DFT results

* WLa2N4 [Fddd, No. 70]: PET-MAD-S 1.6+D3(BJ) (machine-learned potential) average volume per atom 16.8 Å³/atom
* La6In2Al [P-62m], (10-10) surface, 14.6 Å film: HSE12s (remark: doubtful: it includes the strain energy of another functional's geometry) specific surface energy 0.84 J m-2
* SnIrHf, film with its surfaces parallel to the (110) planes, ca. 9 Å thick, outermost iridium exchanged for ruthenium: BEEF-vdW electron work function 4.16 eV
* W4VTa3(110) slab [P4/mmm, No. 123], d_slab = 4.5 Å: HSE06 electron work function 4.79 eV
* Sc8Te5S3Se2 [P1]: r2SCAN calculated density 4.766 g/cm3, mean nearest-neighbour (NN) spacing 2.700 angstrom, lattice parameter a 6.832 angstrom, unit-cell edge length b 7.875 angstrom, c lattice constant 8.871 angstrom, avg. distance from Te to its 4 NNs 2.878 angstrom
* PtNi5 [P4/mmm]: PBEsol net magnetic moment μ 0.57 μB per atom
* Sc5CN4(001) slab [I4/m, No. 87], d_slab = 6.7 Å: r2SCAN specific surface energy 1.39 J m-2
* InPdCa4 [C2/c, No. 15]: r2SCAN+SOC calculated bandgap 0.00 eV
* AlPt5Si [P4/mmm, No. 123]: r2SCAN D(E) averaged from about 0.4 eV below to about 0.4 eV above EF 0.414 states/eV per atom
* CuNi2Ge4(0001) slab [R-3m, No. 166], d_slab = 16.2 Å: r2SCAN D(E) averaged from about 0.2 eV below to about 0.2 eV above EF 0.422 states/eV per atom
* Ti6GaC [R-3], (11-20) surface, 3.9 Å film: HSE06 (remark: doubtful: it includes the strain energy of another functional's geometry) specific surface energy 2.15 J m-2
* Ac2MgO4 [I4/mmm, No. 139]: HSE06 calculated width of the largest electronic gap close to EF 3.880 eV, calculated gap between the highest occupied and lowest unoccupied levels 3.880 eV
* stishovite (SiO2), (100)-oriented surface, d_slab = 6.3 Å: r2SCAN calculated bandgap 5.51 eV; vs lab value: bulk SiO2 (P42/mnm): optical gap = 8.75 eV (single crystal, 290 K, optical absorption threshold)
* GaMg4Ba5, film with its surfaces parallel to the (110) planes, around 9 Å thick, {110} surface in the parent cubic setting, substitutional Sn on the outermost Ga sites: HSEsol D(E) averaged from about 0.2 eV below to about 0.2 eV above EF 0.802 states/eV per atom
* PdV(100) slab [P4/nmm, No. 129], d_slab = 9.2 Å: PBEsol electron work function 4.30 eV
* ordered Ge0.25Si0.75 [Pmm2, No. 25], neutral germanium-on-silicon antisite defect (next to 1 Ge and 3 Si), cell size N_atoms = 32: r2SCAN calculated width of the largest electronic gap close to EF 0.385 eV, calculated gap between the highest occupied and lowest unoccupied levels 0.385 eV